Simulation summary

1. Y2Si2O7 (space group Fd-3m), at 6 GPa: rSCAN mean atomic volume 9.8 Å^3/atom; vs experimental value: Y2Si2O7 (C2/m) at ambient pressure: volume = 12.91 Å³/atom (100 K, diffraction)
2. orthorhombic Co$_2$NiSi$_6$ (space group Immm, no. 71): SevenNet-l3i5 (machine-learned potential) mean atomic volume 12.9 Å^3/atom
3. MgFeO3 (space group R-3), +4.5% biaxial strain in the (0001) plane: CHGNet 0.3.0 (machine-learned potential) mean atomic volume 10.8 Å^3/atom
4. Ge2SiN4 (space group Pm), -2% uniaxial strain along [010]: PET-OMAD-S+D3(BJ) (machine-learned potential) mean atomic volume 11.4 Å^3/atom
5. rhombohedral SrPtZnGa (space group R3m, no. 160): PET-OMAD-S (machine-learned potential) mean atomic volume 22.2 Å^3/atom
6. orthorhombic Fe$_2$PtPd (space group Pmmm, no. 47): EAM (force field) mean atomic volume 13.0 Å^3/atom
7. monoclinic Ga$_6$SbPSe$_4$ (space group C2/m, no. 12): DFT (PBEsol) mean atomic volume 20.5 Å^3/atom
8. orthorhombic BaPbTi$_2$O$_6$ (space group Pmm2, no. 25): MACE-MPA-0 (machine-learned potential) mean atomic volume 14.0 Å^3/atom
9. trigonal Ta$_3$Nb$_3$V$_2$N$_8$ (space group P3m1, no. 156), -2.4% biaxial strain in the (0001) plane: MACE-MPA-0 (machine-learned potential) mean atomic volume 10.1 Å^3/atom
10. monoclinic ordered W$_{0.875}$Mo$_{0.125}$ (space group C2/m, no. 12): SevenNet-0 (machine-learned potential) mean atomic volume 16.2 Å^3/atom
11. orthorhombic LiCo$_3$O$_4$ (space group Cmmm, no. 65), at 20 GPa: DFT (PBE) mean atomic volume 7.9 Å^3/atom
12. trigonal SnZn$_2$Se$_2$Te (space group P3m1, no. 156): DFT-LDA (remark: doubtful: it relaxed to a cell whose proportions differ from the given one's by over 8%) mean atomic volume 21.7 Å^3/atom
13. tetragonal Ta$_3$SbS$_{10}$ (space group P4mm, no. 99): DFT (PBEsol) mean atomic volume 37.4 Å^3/atom
14. Mn2ZrTiO6 (space group R3), +0.5% uniaxial strain along [1-100]: rigid-ion Morse (force field) mean atomic volume 12.0 Å^3/atom
15. tetragonal ordered AlAs$_{0.5}$P$_{0.5}$ (space group P$\bar{4}$m2, no. 115): r2SCAN meta-GGA mean atomic volume 21.7 Å^3/atom
16. K6ZnSe4 (space group P63mc): PET-OMat-S (machine-learned potential) mean atomic volume 33.4 Å^3/atom
17. monoclinic IrTe$_2$ (space group C2/m, no. 12), +2% biaxial strain in the (001) plane: PET-MAD-S 1.6 (machine-learned potential) mean atomic volume 24.8 Å^3/atom; vs experimental value: unstrained IrTe2 (C2): volume = 23.77 Å³/atom (100 K, diffraction)
18. monoclinic ordered Ge$_{0.5}$Si$_{1.5}$C$_3$ (space group Cm, no. 8), +1% biaxial strain in the (001) plane: MACE-MPA-0 (machine-learned potential) (remark: doubtful: this method may have relaxed the cell to another structure than the given one) mean atomic volume 10.4 Å^3/atom
19. orthorhombic FeCoPtNi (space group Pmmm, no. 47), +1% biaxial strain in the (001) plane: EAM (force field) mean atomic volume 11.8 Å^3/atom
20. Ge2Sn5C5 (space group P3m1), at 1 GPa: PET-OMat-S (machine-learned potential) mean atomic volume 17.7 Å^3/atom
21. MnGaTaO5 (space group C2/c): PBE+U mean atomic volume 12.6 Å^3/atom
22. hcp Pd (space group P6$_3$/mmc, no. 194), -1% biaxial strain in the (10-10) plane: GFN1-xTB (tight binding) mean atomic volume 15.9 Å^3/atom; vs experimental value: unstrained Pd (Fm-3m): volume = 14.71 Å³/atom (diffraction)
23. stishovite (SiO$_2$) (space group P4$_2$/mnm, no. 136), at 6 GPa: DFT (PBEsol) mean atomic volume 7.8 Å^3/atom; vs experimental value: SiO2 (P42/mnm) at ambient pressure: volume = 7.75 Å³/atom (diffraction)
24. rhombohedral LiAuF$_6$ (space group R$\bar{3}$, no. 148), -1.6% biaxial strain in the (0001) plane: DFT-LDA mean atomic volume 10.4 Å^3/atom